Computed values

formula & space group & system & lab value & functional & remark & result \\
\hline
boron antimonide (BSb) & - & nanosheet & - & HSE06@PBE & - & calculated band gap 0.58 eV \\
HAlO2 & - & nanosheet & - & HSEsol & doubtful: the run may have ended in a false, metastable or unconverged electronic or spin state & CBM depth below vacuum 1.18 eV \\
rock-salt ScS & Fm-3m & +1.5% biaxial strain in the (111) plane & unstrained ScS (Fm-3m): band gap 0 eV (metallic, no gap) & DFT-PBEsol & - & calculated band gap 0.00 eV \\
hexagonal trilithium antimonide & - & at p = 3 GPa & - & DFT-PBEsol & - & dilatation ΔV/V -8.216 % \\